DFT results

PBE+D3(BJ) gives trigonal ordered MoSe1.5Te0.5 [P-3m1, No. 164] a B0 of 54 GPa.
PET-MAD-S 1.6 (machine-learned potential) gives tetragonal ordered Cd0.5Hg0.5Se [P-4m2, No. 115] a B0 of 47 GPa.
Experiment gives Sb2Se3 (Pnma) a bulk modulus of 30 GPa (powder, pressure-volume equation of state). PET-OMat-S+D3(BJ) (machine-learned potential) predicts that rhombohedral Sb2Se3 [R-3m] has a B0 of 40 GPa.
PBEsol predicts that trigonal CdZn5O6 [P3m1, No. 156] has a B0 of 135 GPa.